Computed values

formula  space group  case  method  remark  result  lab value
Be2NiMnAl2O8  P21/c, #14  (111) face  r²SCAN+U  may be polar  surface energy per unit area 1.76 J m⁻²  -
GeSi14C15  Cm, #8  substitutional B impurity at the C site (B_{C})  r²SCAN+rVV10, against HSE06's band edges  -  acceptor level above the VBM 0.82 eV; distance of the deepest charge transition level from the closer band edge 0.82 eV; photon energy at the acceptor emission maximum 1.80 eV; classical capture barrier 3.77 eV  -
V2RuPd  P4/nmm, #129  -  r²SCAN  -  bulk modulus 204 GPa  -
Hf2N3H2  R-3m, #166  -  r²SCAN+D4  -  E_surf for the lowest-energy termination of the most easily formed face 0.21 J m⁻²; work function of the most stable termination of the lowest-energy surface 2.05 eV  -
MgB4  Pnma  (210) surface  band alignment in G0W0 (on r²SCAN's bands)  about 1.6 eV less on a face of like energy  ionization energy (G0W0) 4.31 eV; E_vac − E_CBM (G_0W_0) 3.52 eV  -
Ba3PtO4  I4/mmm  (001) surface  r²SCAN  -  surface energy per unit area 0.76 J m⁻²  -
Re8Te8Se8AtCl31  P1, #1  -  HSE06+D3  -  atomic volume 26.8 Å^3/atom  -
KMg4P3  Cmcm, #63  (041) face  r²SCAN  -  surface energy per unit area 0.64 J m⁻²  -
SiSe2  I-42d, #122  substitutional As impurity at the Se site (As_{Se})  the study of a defect in HSE06 (with r²SCAN+rVV10's lattice and size correction)  -  HSE06 donor charge transition level below the conduction band minimum 3.01 eV; HSE06 defect acceptor level above the VBM 1.67 eV; distance of the deepest charge transition level from the closer band edge, calculated with HSE06 1.67 eV  -
WAs2O7  C2, #5  -  r²SCAN+U  -  atomic volume 14.2 Å^3/atom  -
ZrCoH2  Cmcm  -  r²SCAN  -  calculated density 6.55 g cm⁻³; decomposition energy ΔE_d (compound minus competing phases) 57 meV/atom; E_coh 4.18 eV atom⁻¹; density of states at the Fermi level 0.21 per eV per atom  -
PbSe  Cmcm, #63  -  optB86b-vdW  -  atomic volume 28.6 Å^3/atom  PbSe (Fm-3m): volume 28.67 Å³/atom (298 K, diffraction)